Benchmark for monoclinic N2O4

Volume. Calculations give 11.97 Å³/atom with PBEsol+D3, 13.34 Å³/atom with rev-vdW-DF2, 12.85 Å³/atom with PET-MAD-S 1.6+D3(BJ) (machine-learned potential), 13.24 Å³/atom with HSE06+D3, 12.75 Å³/atom with rVV10, 12.7 Å³/atom with r2SCAN+D4, 13.1 Å³/atom with optB86b-vdW and 13.46 Å³/atom with the learned potential PET-MAD, at its own relaxed structure and not DFT's. Measurements give 13.54 Å³/atom (228 K, diffraction).